With GGA-PBEsol, we obtain for RbAuO2 (Cmcm, No. 63) a mean atomic volume of 21.5 Å^3/atom. Experiment gives it a volume of 20.89 Å³/atom (diffraction).

Calculations on Na2Mg5Sn3 (I4/mmm, No. 139) (+2.25% biaxial strain in the (001) plane) with MACE-MPA-0 (machine-learned potential) yield a mean atomic volume of 26.6 Å^3/atom.

Calculations on Sr4Ni7Sn9 (P-4m2) with GGA-PBE yield a mean atomic volume of 22.1 Å^3/atom.

Calculations on ScBN2 (P-6m2) with rev-vdW-DF2 yield a mean atomic volume of 14.2 Å^3/atom.

Calculations on HfSn3S7Se (Pm, No. 6) with PBE+D3(BJ) yield a mean atomic volume of 22.8 Å^3/atom.

Calculations on Sn3GeO8 (Immm, No. 71) with rigid-ion Morse (force field) yield a mean atomic volume of 11.3 Å^3/atom.

Calculations on LaBiO3 (R3c, No. 161) (+2% uniaxial strain along [0001]) with SevenNet-l3i5+D3(BJ) (machine-learned potential) yield a mean atomic volume of 17.1 Å^3/atom.

Calculations on BaAu2O4 (I41/a, No. 88) with r²SCAN yield a mean atomic volume of 15.4 Å^3/atom. As measured, it has a volume of 15.14 Å³/atom (diffraction).